Calculated properties

Crystal	Symmetry	System	Theory	Calculated band gap Eg [eV]	lab value
Te2GeO6	P21/c	(010) surface, 13.8 Å film	HSE	3.9	-
orthorhombic GaInN2(100) surface	Pmn21, orthorhombic	thickness t = 6.8 Å	GGA-PBE	0.9	In0.5Ga0.5N (alloy, wurtzite, P63mc): band gap = 1.75 eV (film, 295 K, optical absorption)
monoclinic BiSbTe3	C2/m, monoclinic	isolated sheet, 1-layer	r2SCAN+D3(BJ)	1.1	-
Mg2PCl	P-6m2	(11-20) surface, 9.0 Å film	HSE06@PBE	2.7	-
tetragonal Pb2SSe	P4/mmm, tetragonal	-	HSEsol	0.5	PbS0.5Se0.5 (alloy, Fm-3m): band gap = 0.33 eV (300 K)
orthorhombic TiTa2C3(001) surface	Immm, orthorhombic	thickness t = 9.4 Å	GGA-PBE	0.0	-
SnSi2Ge3	Cm	(010) surface, 4.0 Å film, hydrogen-capped	GGA-PBEsol	1.9	-
HfZrGe2O8	I-4	-	HSE	5.7	-
monoclinic WSTe	Cm, monoclinic	isolated sheet, 2L	optB88-vdW	1.0	-
tetragonal MgNa2Se2	P-4m2, tetragonal	-	GW (G₀W₀@PBE)	3.9	-
cubic barium stannate	-	-	HSE	2.4	band gap = 3.1 eV (perovskite)
CsPt2Se3	R-3m	-	HSE	1.8	-